Simulation summary

Sn5O6 in P21/c, +1.2% uniaxial strain along [001] by rev-vdW-DF2 -> computed smallest direct gap 1.841 eV
2H-carborundum, (0001) biaxial strain, ε = +0.75% by PBE0@PBE -> computed smallest direct gap 5.631 eV; vs measured: unstrained SiC (3C, F-43m): smallest direct gap = 5.8 eV (X5v-X1c critical point transition, assigned with band calculation, reflectivity)
WLa2MgO6 in R-3 by PBE (remark: doubtful: the gap is so narrow that the bands may be crossed or inverted) -> computed smallest direct gap 0.204 eV
Al5GaSb6 in Pm, [010]–[100] shear strain: +1.12% by LDA -> computed smallest direct gap 0.786 eV
Li2AuAsS4 in P-42m by LDA -> computed smallest direct gap 0.505 eV
beryllium selenate in I-4, at the lattice parameters of BeSO4 by B3LYP -> computed smallest direct gap 6.787 eV
CaBa2TeO6 in I4/m by PBE0@PBE -> computed smallest direct gap 6.203 eV
TiSi2O6 in C2, -1% uniaxial deformation along [010] by r2SCAN -> computed smallest direct gap 4.831 eV
potassium hexabromoselenate(IV) in Fm-3m, +1% uniaxial deformation along [110] by PBEsol -> computed smallest direct gap 1.911 eV
HfO2 in P42/nmc, at 12 GPa by r2SCAN -> computed smallest direct gap 5.400 eV; vs measured: HfO2 (monoclinic, P21/c) at ambient pressure: smallest direct gap = 5.61 eV (powder, 300 K, diffuse reflectance)
silicon(IV) selenide in I-42d by PBE0@PBE -> computed smallest direct gap 4.207 eV
Pb4SSe3 in P-6m2 by r2SCAN -> computed smallest direct gap 1.461 eV
Mg2HgSeTe2 in P3m1, (0001) biaxial strain, ε = +1.2% by LDA -> computed smallest direct gap 0.263 eV
Ge2As2Te5 in P-3m1, at p = 1.5 GPa by HSE06 -> computed smallest direct gap 0.412 eV
YAlN2 in I41/amd, on the lattice of YScN2 by RPBE -> computed smallest direct gap 1.593 eV
ZnCaCs2Br6 in Fm-3m by HSE06@PBE -> computed smallest direct gap 3.656 eV
Zn3CdMg2O6 in P3m1, (0001) biaxial strain, ε = +2% by HSE06@PBE -> computed smallest direct gap 1.950 eV
ScSb3Se3Te3 in Cm by HSE06 -> computed smallest direct gap 1.246 eV
InLiF2 in P4/mmm by PBEsol+U -> computed smallest direct gap 0.685 eV
disilicon dinitride oxide in Cmc21, (010) biaxial strain, ε = -1.5% by PBE0@PBE -> computed smallest direct gap 7.529 eV
PbSi5N8 in R-3m, (0001) biaxial strain, ε = -0.75% by PBE -> computed smallest direct gap 1.125 eV
Al4AsSb3 in Amm2 by HSE06 -> computed smallest direct gap 1.140 eV
HfCl4 in P2/c by HSE06@PBE -> computed smallest direct gap 5.488 eV
GeSi6 in R3m, +4.5% shear strain between [11-20] and [1-100] by PBE (remark: doubtful: the gap is so narrow that the bands may be crossed or inverted) -> computed smallest direct gap 0.958 eV